First-principles data

Calculations on LiH (R3m, rhombohedral) (ε_biax = -4.5% in the (0001) plane) with PBEsol yield a lowest zone-centre optic mode frequency (negative when imaginary) of 247.5 cm^-1, an ε_∞ (isotropic average) of 4.508, a n_avg (long-wavelength limit, mean over directions) of 2.123 and a n_e − n_o of 0.050. As measured, unstrained LiH (Fm-3m) has an electronic permittivity of 3.61 and a refractive index of 1.9847 (at 589.2 nm, 298 K, prism refraction).
Calculations on SrLi2GeS2Se2 (C2) with r2SCAN+D3(BJ) yield a calculated band gap of 2.03 eV.